First-principles data

KLiSnN2 [P-4m2], +1% biaxial strain in the (100) plane, other dimensions held
functional: HSE06@PBE
computed band gap: 1.5 eV

cubic perovskite AlBiO3 [Pm-3m, No. 221]
functional: LDA
computed band gap: 1.5 eV

La2ScAlO6 (lanthanum scandium aluminum oxide) [P4/mmm, No. 123]
functional: HSE06
computed band gap: 4.4 eV

RuCuAl2 [Amm2], -1% biaxial strain in the (001) plane
functional: PBE
computed band gap: 0.0 eV

GdOBr [P4/nmm, No. 129]
functional: TPSS
computed band gap: 3.4 eV

Ga2O3 (gallium oxide) [P-3m1, No. 164]
functional: PBEsol
computed band gap: 2.4 eV
experiment: Ga2O3 (β, C2/m): band gap 4.85 eV

ordered Ga0.5In0.5N [P3m1, No. 156]
functional: PBE0
computed band gap: 2.1 eV
experiment: Ga0.5In0.5N (alloy, wurtzite, P63mc): band gap 1.75 eV (film, 295 K, optical absorption)

In2GaAlSb4 (indium gallium aluminum antimonide) [P-4m2, No. 115], +2.4% biaxial (001) strain at constant perpendicular cell length
functional: PBEsol
computed band gap: 0.0 eV

intermetallic CuCo6 [Cmcm, No. 63]
functional: MS2
computed band gap: 0.0 eV

ordered Mg0.75Zn0.25S [P4/mmm, No. 123]
functional: PBE+D3
computed band gap: 1.1 eV

ordered PdGe0.25Si0.75 [Pm, No. 6], -1% axial strain in the [100] direction
functional: PBEsol
computed band gap: 0.0 eV

CsICl2 [R-3m]
functional: PBE0@PBE
computed band gap: 4.1 eV

ilmenite-type MgTiO3
functional: HSEsol
computed band gap: 5.3 eV
experiment: band gap 3.7 eV (geikielite)

ordered Hf0.75Zr0.25O2 [P-4m2, No. 115]
functional: r2SCAN+SOC
computed band gap: 5.0 eV

intermetallic Ag2In4Sn [I4mm, No. 107], biaxially strained by +2.4% in the (100) plane
functional: PBE
computed band gap: 0.0 eV

Li8GeO6 [R-3, No. 148], keeping the Li8SnO6 lattice
functional: PBEsol
computed band gap: 3.6 eV